Calculated properties

We ran DFT-HSE06 on O8SiSn6 [#119] and found that its theoretical widest band gap in the vicinity of the Fermi level is 2.252 eV and its theoretical energy gap between occupied and unoccupied states is 2.252 eV.

We ran PBE0-1/3 on a neutral vacant tellurium site (site 4 of 5) in Ge6STe5 [#6] (24 atoms per supercell) and found that its theoretical widest band gap in the vicinity of the Fermi level is 1.581 eV and its theoretical energy gap between occupied and unoccupied states is 1.581 eV.

When a neutral vacant oxygen site (site 2 of 3) in O7V3 [#59] (40 atoms per supercell) is calculated with HISS (remark: doubtful), the theoretical widest band gap in the vicinity of the Fermi level is 1.542 eV, the net spin magnetic moment per cell is 6 μB and the largest on-site spin moment is 0.865 μB.

As measured, O2Sn (rutile, P42/mnm) has a band gap of 3.8 eV (powder, UV-vis-NIR diffuse reflectance). When pyrite-type O2Sn [#205] is calculated with HSE12s, the theoretical widest band gap in the vicinity of the Fermi level is 3.283 eV and the theoretical energy gap between occupied and unoccupied states is 3.283 eV.

When a neutral platinum-on-tin antisite defect (site 2 of 2) in PtS10Sn4 [#164] (45 atoms per supercell) is calculated with DFT-PBEsol, the theoretical widest band gap in the vicinity of the Fermi level is 0.723 eV and the theoretical energy gap between occupied and unoccupied states is 0.723 eV.

We ran DFT-HSE06 on neutral hydrogen at an interstitial site in Hf2MgO5 [#36] (32 atoms per supercell) and found that its theoretical widest band gap in the vicinity of the Fermi level is 4.183 eV, its theoretical energy gap between occupied and unoccupied states is 1.154 eV, its net spin magnetic moment per cell is 1 μB and its largest on-site spin moment is 0.097 μB.

In the lab, O4TaY (C2/c) shows an optical gap of 5.0 eV (single crystal, absorption edge from Tauc plots of polarized transmittance). When M-type O4TaY is calculated with MS1, the theoretical widest band gap in the vicinity of the Fermi level is 4.469 eV and the theoretical energy gap between occupied and unoccupied states is 4.469 eV.

As measured, undoped S3Sc2 (Fddd) has a band gap of 2.78 eV. When lanthanum incorporated on the scandium sublattice (site 2 of 2) in S3Sc2 [#70] (1 out of 16) is calculated with DFT-r2SCAN, the theoretical widest band gap in the vicinity of the Fermi level is 1.459 eV and the theoretical energy gap between occupied and unoccupied states is 1.459 eV.

When In substituting for Ca (site 3 of 3) in Ca3Gd4O9 [R3] (1 in 6) is calculated with DFT-HSE06, the theoretical widest band gap in the vicinity of the Fermi level is 2.006 eV, the theoretical energy gap between occupied and unoccupied states is 0.774 eV and the largest on-site spin moment is 6.924 μB.

We ran DFT-HSE06 on CdIn4MgO8 [#160] and found that its theoretical widest band gap in the vicinity of the Fermi level is 2.144 eV and its theoretical energy gap between occupied and unoccupied states is 2.144 eV.

We ran HISS on 3R-MoS2 and found that its theoretical widest band gap in the vicinity of the Fermi level is 1.461 eV and its theoretical energy gap between occupied and unoccupied states is 1.461 eV.

We ran HSE06+D3(BJ) on antimony incorporated on the sulfur sublattice (site 3 of 3) in MoS3SeW [#26] (1 out of 12) and found that its theoretical widest band gap in the vicinity of the Fermi level is 0.923 eV, its theoretical energy gap between occupied and unoccupied states is 0.115 eV, its net spin magnetic moment per cell is 1 μB and its largest on-site spin moment is 0.154 μB.

Experimentally, undoped AlGdO3 (Pnma) has an optical gap of 7.08 eV (host exciton energy). When a neutral vacant gadolinium site in AlGdO3 [#74] (40 atoms per supercell) is calculated with DFT-HSE06 (remark: doubtful), the theoretical widest band gap in the vicinity of the Fermi level is 4.756 eV, the theoretical energy gap between occupied and unoccupied states is 0.397 eV, the net spin magnetic moment per cell is 46 μB and the largest on-site spin moment is 6.944 μB.

When arsenic incorporated on the bismuth sublattice in BiCa2K2Sb [#99] (1 out of 4) is calculated with r²SCAN+D3(BJ)-ATM, the theoretical widest band gap in the vicinity of the Fermi level is 1.810 eV and the theoretical energy gap between occupied and unoccupied states is 1.810 eV.

When orthorhombic perovskite CaHfO3 is calculated with DFT-HSE06, the theoretical widest band gap in the vicinity of the Fermi level is 6.148 eV and the theoretical energy gap between occupied and unoccupied states is 6.148 eV.

In the lab, undoped Li2O (Fm-3m) shows a band gap of 8.0 eV (single crystal). When Sn substituting for Li in Li2O [Fm-3m] (1 in 16) is calculated with DFT-PBEsol, the theoretical widest band gap in the vicinity of the Fermi level is 0.811 eV and the theoretical energy gap between occupied and unoccupied states is 0.000 eV.